Cd1 Pb3 S5 Sn1 (R3m), uniaxially strained by +0.5% along [0001]; PET-OMat-S (machine-learned potential) (remark: without LO-TO splitting); highest phonon wavenumber at q = 0 (without LO–TO splitting) 240 cm^-1
ordered BeS₀.₅Se₀.₅ (P4̄m2), external pressure of 1.5 GPa; SOGGA (remark: without LO-TO splitting); highest phonon wavenumber at q = 0 (without LO–TO splitting) 647 cm^-1
Br1 Cl5 Ge1 Rb1 Tl1 (Imm2); DFT-HSE06; computed energy gap 3.0 eV
Ba1 H5 La1 (C2/c); DFT-PBEsol; average electron effective mass 1.34 mₑ
Ga1 Mn6 Sn4 Zn1 (P6/mmm); DFT-PBEsol; volume per atom 17 Å^3/atom
wurtzite BAs (P6₃mc); DFT-r2SCAN; volume per atom 14 Å^3/atom [lab value: BAs (F-43m): volume 13.63 Å³/atom (diffraction)]
Au2 Ca5 O8 (I4/mmm); DFT-PBEsol (remark: doubtful); static dielectric constant 16
Ru1 Ti3 (Immm); DFT-r2SCAN; lowest zone-center optical phonon frequency (negative if imaginary) 173.4 cm^-1
ordered In₂Si₀.₅Ge₁.₅O₇ (R3̄m); DFT-r2SCAN; static dielectric constant 22
Ba3 O4 Pd1 (I4/mmm); DFT-HSE06; lowest zone-center optical phonon frequency (negative if imaginary) -33.64 cm^-1
Ag1 Br6 Fr2 Mo1 (Fm3̄m); DFT-HSE06 (remark: without LO-TO splitting); highest phonon wavenumber at q = 0 (without LO–TO splitting) 206 cm^-1
AlNbO4 (P21212); evGW0@r2SCAN; computed energy gap 4.1 eV